Simulation summary

1. chalcopyrite magnesium silicon arsenide (#122): hybrid DFT (HSE06) calculated min. direct gap 1.82 eV, ρ 3.59 g/cm³, formation energy with respect to competing phases -13 meV per atom; vs expt.: band gap = 1.83 eV
2. ordered Mg0.2Zn0.8Se (#156): hybrid DFT (HSE06) calculated min. direct gap 2.51 eV, calculated E_gap with SO coupling 2.37 eV
3. CsSnS3 (#2): hybrid DFT (HSE06) calculated min. direct gap 2.95 eV, calculated E_gap with SO coupling 2.92 eV, ρ 3.48 g/cm³, formation energy with respect to competing phases -10 meV per atom; vs expt.: band gap = 2.44 eV (triclinic), density = 3.78 g/cm³ (triclinic, single crystal, calculated from X-ray cell)
4. zinc carbodiimide (ZnCN2) (#122): HSE06+D3 calculated min. direct gap 5.31 eV, ρ 3.36 g/cm³, formation energy with respect to competing phases -60 meV per atom
5. Cd3Se2S (#36): hybrid DFT (HSE06) calculated min. direct gap 1.78 eV
6. ZrV2O6 (#8): HSEsol calculated min. direct gap 2.29 eV, calculated E_gap with SO coupling 2.21 eV, ρ 4.86 g/cm³, formation energy with respect to competing phases 61 meV per atom
7. BaCaMgP2 (#36): r2SCAN+rVV10 calculated min. direct gap 1.24 eV
8. CdAlAsS (#160): hybrid DFT (HSE06) calculated min. direct gap 2.10 eV, ρ 4.28 g/cm³, formation energy with respect to competing phases -25 meV per atom
9. tetragonal BaTiO3 (P4mm): hybrid DFT (HSE06) calculated min. direct gap 3.77 eV; vs expt.: smallest direct gap = 3.05 eV (tetragonal, single crystal, 298 K, from k^2 extrapolation, optical absorption edge)
10. La4MnOS6 (#186): hybrid DFT (HSE06) calculated min. direct gap 3.30 eV
11. GeVO4 (#109): r2SCAN+U calculated min. direct gap 1.54 eV
12. Pr2Ti2O7 (Fd-3m): hybrid DFT (HSE06) (remark: 4f levels left out) calculated min. direct gap 4.45 eV, calculated E_gap with SO coupling 4.43 eV
13. AgZnGaTe3 (#20): hybrid DFT (HSE06) calculated min. direct gap 1.46 eV
14. ZrSiO4 (I41/amd): PBE0 calculated min. direct gap 7.56 eV, ρ 4.66 g/cm³, formation energy with respect to competing phases -22 meV per atom; vs expt.: density = 4.7 g/cm³ (α)
15. ScSbSe3 (#62): HSE06+D3 calculated min. direct gap 1.68 eV, ρ 5.43 g/cm³, formation energy with respect to competing phases 6 meV per atom
16. Sr4TiN4 (#2): hybrid DFT (HSE06) calculated min. direct gap 2.17 eV
17. ilmenite-type calcium metastannate: hybrid DFT (HSE06) calculated min. direct gap 5.08 eV
18. Ag2CdO4 (#141): hybrid DFT (HSE06) calculated min. direct gap 2.27 eV
19. InGaAlSb3 (#44): hybrid DFT (HSE06) calculated min. direct gap 0.95 eV
20. Zn2TaN3 (#157): hybrid DFT (HSE06) calculated min. direct gap 2.89 eV, ρ 7.61 g/cm³
21. ScInS3 (Cmc21): hybrid DFT (HSE06) calculated min. direct gap 2.78 eV
22. LuAuS2 (P63/mmc): hybrid DFT (HSE06) calculated min. direct gap 2.89 eV
23. Ga3AsTeSe2 (#8): hybrid DFT (HSE06) calculated min. direct gap 1.48 eV
24. rhombohedral dysprosium oxide fluoride: hybrid DFT (HSE06) (remark: 4f levels left out) calculated min. direct gap 6.66 eV